Computed values

1. tantalum niobium tungsten carbide Ta3Nb4WC4 (P3m1): MACE-MPA-0 (machine-learned potential) bulk modulus 275 GPa
2. wurtzite AlP: PBEsol bulk modulus 87 GPa [expt.: AlP (F-43m): bulk modulus = 95 GPa]
3. In2AlP3 (I-4m2), on the lattice of In2AlAs3: MACE-MPA-0 (machine-learned potential) bulk modulus 46 GPa
4. MgCd3Zn2O6 (P3m1), P3m1 order with 12% unlike pairs: MACE-MPA-0 (machine-learned potential) bulk modulus 101 GPa
5. MnFe2Pt4Ni5 (Pmm2): PET-OMat-S (machine-learned potential) bulk modulus 177 GPa
6. spinel ZnGa2O4 (Fd-3m): SevenNet-0 (machine-learned potential) bulk modulus 165 GPa [expt.: bulk modulus = 233 GPa (spinel)]
7. titanium niobium nitride TiNbN2 (Imma): MACE-MPA-0 (machine-learned potential) bulk modulus 283 GPa
8. MgTe3 (P-421m): PET-OMat-S (machine-learned potential) bulk modulus 18 GPa
9. Ti3Mn3InSb (Amm2): PET-OMat-S (machine-learned potential) bulk modulus 78 GPa
10. Nb: PBEsol bulk modulus 183 GPa [expt.: bulk modulus = 170.2 GPa (300 K)]
11. tantalum niobium carbide TaNbC2 (P-6m2): PET-OMAD-S (machine-learned potential) bulk modulus 300 GPa
12. Fe3Si (Pm-3m): vdW-DF-C09 bulk modulus 233 GPa
13. Pt: PBE bulk modulus 253 GPa [expt.: bulk modulus = 278.3 GPa (fcc)]
14. tungsten titanium iridium oxide W2TiIrO8 (Cmm2): PET-OMat-S (machine-learned potential) (remark: doubtful: it relaxed to a cell whose proportions differ from the given one's by over 8%) bulk modulus 224 GPa
15. titanium indium aluminum carbide Ti4InAlC2 (P-6m2): MACE-MPA-0 (machine-learned potential) bulk modulus 140 GPa
16. intermetallic RhRuZn2 (Fm-3m): PBEsol bulk modulus 204 GPa
17. intermetallic Hf2VRh (P4/mmm): MACE-MPA-0 (machine-learned potential) bulk modulus 147 GPa
18. cadmium zinc oxide CdZn3O4 (Amm2): PBE bulk modulus 109 GPa
19. Ta (Im-3m): PBEsol bulk modulus 207 GPa [expt.: bulk modulus = 197 GPa (polycrystal, 293 K)]
20. Mo: PBE bulk modulus 257 GPa [expt.: bulk modulus = 273 GPa (bcc, powder, 300 K, synchrotron XRD in diamond anvil cell)]
21. intermetallic MnCoPd (I4mm): MACE-MPA-0 (machine-learned potential) (remark: doubtful: it relaxed to a cell whose proportions differ from the given one's by over 8%) bulk modulus 130 GPa
22. intermetallic SrZn2Ag (P4/mmm): PET-OMat-S (machine-learned potential) bulk modulus 42 GPa
23. HfZrTiN3 (I4mm): MACE-MPA-0 (machine-learned potential) bulk modulus 269 GPa
24. Cu: RPBE bulk modulus 125 GPa [expt.: bulk modulus = 138 GPa (293 K)]
25. Ni2AsSb (P-6m2): MACE-MPA-0 (machine-learned potential) bulk modulus 118 GPa
26. titanium molybdenum nitride Ti2MoN3 (Immm): MACE-MPA-0 (machine-learned potential) bulk modulus 291 GPa
27. GeSi3 (P3m1): PBE bulk modulus 82 GPa
28. Li2AgAu (Fm-3m): PET-OMat-S (machine-learned potential) bulk modulus 48 GPa
29. InSbPAs (Pmm2): PBE (remark: doubtful: it relaxed to a cell whose proportions differ from the given one's by over 8%) bulk modulus 37 GPa
30. Ga4SbN3 (P-43m): GFN1-xTB (tight binding) bulk modulus 78 GPa
31. intermetallic Fe5Mn3 (Im-3m): MEAM (force field) bulk modulus 160 GPa
32. titanium niobium germanide TiNbGe4 (Amm2): PET-OMAD-S (machine-learned potential) bulk modulus 123 GPa